* monoclinic CdZn₃Te₄ (Pm, no. 6): MACE-MPA-0 (machine-learned potential) formation energy -0.5 eV per atom
* orthorhombic K₄MnAuO₅ (Cmcm, no. 63): PBE+U lattice constant a 10.44 Å, lattice constant b 6.857 Å, lattice constant c 10.58 Å
* tetragonal KLaTi₂O₆ (P4/mmm, no. 123): PBEsol lattice constant a 3.886 Å, lattice constant c 7.805 Å, density 5.208 g/cm³, mean distance to the nearest neighbour 2.092 Å, shortest distance from K to its first shell of neighbours 2.748 Å, longest distance from K to its first shell of neighbours 2.874 Å
* beta-quartz SiO₂, -2.4% biaxial strain in the (0001) plane: PBEsol strain normal to the (0001) plane 2.789 %
* monoclinic GeSi₂O₆ (C2, no. 5): r²SCAN calculated band gap 5.4 eV
* orthorhombic Si₉C (Imm2, no. 44): PBEsol lattice constant a 3.666 Å, lattice constant b 18.57 Å, lattice constant c 5.200 Å, density 2.484 g/cm³, mean distance to the nearest neighbour 2.174 Å, shortest distance from C to its first shell of neighbours 1.916 Å
* rhombohedral MgCdInGa₃O₈ (R3m, no. 160): LDA calculated smallest direct gap 1.829 eV
* cubic TiNb₃Li₄ (Im3̄m, no. 229), -1% biaxial strain in the (111) plane: MACE-MPA-0 (machine-learned potential) energy relative to the unstrained cell 1.427 meV/atom, mean in-plane stress, positive in tension -1.556 GPa
* ScTaV2Re2 (Imm2), at 8 GPa: PBEsol volume 15 Å³ per atom
* orthorhombic Cd₂SeS (Pmn2₁, no. 31), +0.5% biaxial strain in the (001) plane: r²SCAN calculated band gap 1.2 eV
* monoclinic FePtNi₂ (P2/m, no. 10): PBE density of states within about 0.2 eV of the Fermi level 1.024 states/eV per atom, mean Fermi velocity 2.881 10⁵ m/s, spin polarisation near the Fermi level -63.76 %, largest spin moment on one atom 2.811 μB
* Na6Sn2S7 (C2/c), -0.75% biaxial strain in the (100) plane: PET-OMAD-S (machine-learned potential) volume 24 Å³ per atom; vs measured: unstrained Na6Sn2S7 (C2/c): volume = 24.72 Å³/atom (diffraction)
* tetragonal PbGeO₂ (P4mm, no. 99): GW (G0W0 from PBE) calculated band gap 1.4 eV
* delafossite CuRhO₂, +1.5% shear strain between [0001] and [1-100]: r²SCAN (remark: doubtful) electron effective mass 0.56 electron masses
* W4SeS7 (Cm), -0.8% biaxial strain in the (100) plane: GFN1-xTB (tight binding) hole mass (harmonic mean over directions) 0.713 m_e, energy relative to the unstrained cell 1.614 meV/atom, mean in-plane stress, positive in tension -1.921 GPa
* monoclinic W₄S₅Se₃ (Cm, no. 8), Cm order with 55% unlike pairs: GW (G0W0 from PBE) calculated band gap 1.3 eV